Calculated properties

With HSEsol, we obtain for Al incorporated on the Ga sublattice (Al(Ga)) (site 3 of 3) in ordered In0.5Ga0.5P (P-4m2, No. 115) (substituted fraction x = 1/8) a calculated widest DOS gap near the Fermi level EF of 1.857 eV and a calculated HOMO-LUMO gap of 1.857 eV. Experiment gives undoped In0.5Ga0.5P (alloy, F-43m) a band gap of 1.9 eV (298 K, direct, random alloy (disordered Ga/In)).
Calculations on Cu substituting for Fe (site 2 of 6) in MnFe9CoPt (P4mm) (1 in 18) with r²SCAN yield an electronic DOS in a window of about ±0.4 eV centered on the Fermi energy of 0.592 states/eV per atom, a spin polarisation near the Fermi level of -53.29 %, a net spin magnetisation per cell of 58.63 Bohr magnetons and a largest on-site spin moment of 3.349 Bohr magnetons.
With GGA-PBEsol, we obtain for PdPtCo2Si2 (P4mm, No. 99) an electronic DOS in a window of about ±0.4 eV centered on the Fermi energy of 0.837 states/eV per atom.
With HISS, we obtain for RuSrPF (P4/nmm, No. 129) a calculated E_gap of 0.00 eV.
With WC, we obtain for In2PdPtBa(100) surface (P4/nmm, No. 129) (thickness t = 4.7 Å) (remark: doubtful: it includes the strain energy of another functional's geometry) an E_surf of 0.82 J m-2.
With r²SCAN, we obtain for a neutral vacancy on the W sublattice (V(W)) (next to 4 Mo and 4 W) in Mo4W3 (I4/mmm, No. 139) (W-rich limit, 35-atom supercell) a ΔEf of 3.39 eV.
With N12, we obtain for Al11Cu(100) surface (C2/m, No. 12) (thickness t = 21.7 Å) an electronic DOS in a window of about ±0.2 eV centered on the Fermi energy of 0.387 states/eV per atom.
With DSH, we obtain for I incorporated on the Te sublattice (I(Te)) (5-fold site) in SnBa2Te3 (P-1, No. 2) (substituted fraction x = 1/18) (remark: doubtful) a calculated widest DOS gap near the Fermi level EF of 1.509 eV, a net spin magnetisation per cell of 1 Bohr magnetons and a largest on-site spin moment of 0.294 Bohr magnetons.
Calculations on a neutral In vacancy (site 2 of 5) in In5Ga2Te5Se2 (P1) (42-atom cell) with LDA yield an electronic DOS in a window of about ±0.4 eV centered on the Fermi energy of 0.367 states/eV per atom.
Calculations on ZrMnS3(001) surface (P21/m, No. 11) (thickness t = 14.4 Å) with r²SCAN yield an E_vac − E_VBM of 5.57 eV.
With HSE, we obtain for Sn incorporated on the Hf sublattice (Sn(Hf)) in polar orthorhombic HfO2 (Pca21, No. 29) (substituted fraction x = 1/8) (remark: doubtful) a substitutional energy of 6.33 eV.
Calculations on a neutral vacancy on the Se sublattice (V(Se)) (site 7 of 7) in ordered InSe0.875S0.125 (P3m1, No. 156) (48 atoms per supercell) with RS-DDH yield a calculated widest DOS gap near the Fermi level EF of 1.031 eV and a calculated HOMO-LUMO gap of 1.031 eV.
With HSE, we obtain for a neutral Al vacancy in LaAl2Si2 (I4/mmm) (45-atom cell) an electronic DOS in a window of about ±0.4 eV centered on the Fermi energy of 0.363 states/eV per atom.
With LDA, we obtain for ordered Mg0.5Zn0.5O(100) surface (Pmma, No. 51) (thickness t = 6.4 Å) a conduction band minimum below the vacuum level of 3.29 eV.
With r²SCAN+rVV10, we obtain for the (110) surface of M-YTaO4 (C2/c) (9.5 Å film) a conduction band minimum below the vacuum level of 1.09 eV.
With r²SCAN, we obtain for Ge incorporated on the As sublattice (Ge(As)) (site 1 of 6) in Ga5In2PAs6 (Cm, No. 8) (substituted fraction x = 1/18) a lattice parameter along the a axis of 7.033 Å, a unit-cell edge length b of 4.060 Å, a unit cell dimension c of 23.59 Å, a mean distance between the dopant and its 4 nearest neighbours of 2.433 Å and a relative change in volume per atom of -0.074 %.
Calculations on ordered Mg0.5Zn0.5Se(010) surface (Pmc21, No. 26) (thickness t = 21.3 Å) with MS0 yield a calculated lowest direct bandgap of 2.518 eV.
Calculations on Sb incorporated on the Ag sublattice (Sb(Ag)) in AgNCO (P21/m, No. 11) (substituted fraction x = 1/8) with HSE06+D3(BJ) yield a calculated widest DOS gap near the Fermi level EF of 1.391 eV, a calculated HOMO-LUMO gap of 1.245 eV, a net spin magnetisation per cell of 2 Bohr magnetons and a largest on-site spin moment of 0.504 Bohr magnetons.
With sX-LDA, we obtain for a neutral vacancy on the Zr sublattice (V(Zr)) in a sheet of ordered Hf0.5Zr0.5S2 (24 atoms per supercell) an E_vac − E_VBM of 6.97 eV.
With r²SCAN, we obtain for Ti3Al4C6 (R-3m, No. 166) a lattice parameter along the a axis of 3.214 Å and a unit cell dimension c of 47.08 Å.
Calculations on Hf incorporated on the Cd sublattice (Hf(Cd)) in CdCN2 (R-3m, No. 166) (substituted fraction x = 1/8) with HSE yield a calculated widest DOS gap near the Fermi level EF of 3.107 eV and a calculated HOMO-LUMO gap of 0.000 eV.
Calculations on orthorhombic LaScO3 (Pnma) with B3LYP yield a calculated widest DOS gap near the Fermi level EF of 6.141 eV and a calculated HOMO-LUMO gap of 6.141 eV. Experiment gives LaScO3 (Pnma) a band gap of 6.0 eV (onset of optical conductivity).
Calculations on GaPd2BaSb (P4/nmm, No. 129) with v2-sregTM yield an electronic DOS in a window of about ±0.2 eV centered on the Fermi energy of 0.640 states/eV per atom.
With GGA-PBEsol, we obtain for Bi incorporated on the Sn sublattice (Bi(Sn)) (next to 4 S and 2 Te) in a sheet of ordered SnS1.5Te0.5 (substituted fraction x = 1/12) a vacuum work function of 5.84 eV.
With HISS, we obtain for a neutral vacancy on the Ca sublattice (V(Ca)) in a sheet of CaO4Cl2 (28 atoms per supercell) a calculated widest DOS gap near the Fermi level EF of 4.712 eV, a calculated HOMO-LUMO gap of 0.000 eV, a net spin magnetisation per cell of 2 Bohr magnetons and a largest on-site spin moment of 0.082 Bohr magnetons.
Calculations on AlB2-type VB2 (P6/mmm) with LAK yield an electronic DOS in a window of about ±0.4 eV centered on the Fermi energy of 0.382 states/eV per atom.
Calculations on Au incorporated on the Mg sublattice (Au(Mg)) in Al2MgGeO6 (C2/c, No. 15) (substituted fraction x = 1/4) with rev-vdW-DF2 yield a net spin magnetisation per cell of 1 Bohr magnetons and a largest on-site spin moment of 0.488 Bohr magnetons.
With DD-RSH-CAM, we obtain for Au incorporated on the Mn sublattice (Au(Mn)) in MnPbNa2Cl6 (R3, No. 146) (substituted fraction x = 1/4) a calculated widest DOS gap near the Fermi level EF of 2.777 eV, a net spin magnetisation per cell of 16 Bohr magnetons and a largest on-site spin moment of 4.678 Bohr magnetons.
Calculations on the (110) surface of KF (Pm-3m) (13.5 Å film) with PET-MAD-S 1.6 (machine-learned potential) yield an E_surf of 0.39 J m-2.
With r²SCAN+rVV10, we obtain for Zr incorporated on the Ti sublattice (Zr(Ti)) in L12 Co3Ti (Pm-3m, No. 221) (substituted fraction x = 1/8) (remark: doubtful) an electronic DOS in a window of about ±0.4 eV centered on the Fermi energy of 0.749 states/eV per atom, a spin polarisation near the Fermi level of -86.64 %, a net spin magnetisation per cell of 23.06 Bohr magnetons and a largest on-site spin moment of 1.370 Bohr magnetons.
With r²SCAN, we obtain for galaxite (Al2MnO4) (remark: not the ground state) a Debye temperature (elastic) of 700.1 K.
Calculations on ZnN6 (C2, No. 5) with DD-PBE0 yield a calculated widest DOS gap near the Fermi level EF of 6.533 eV and a calculated HOMO-LUMO gap of 6.533 eV.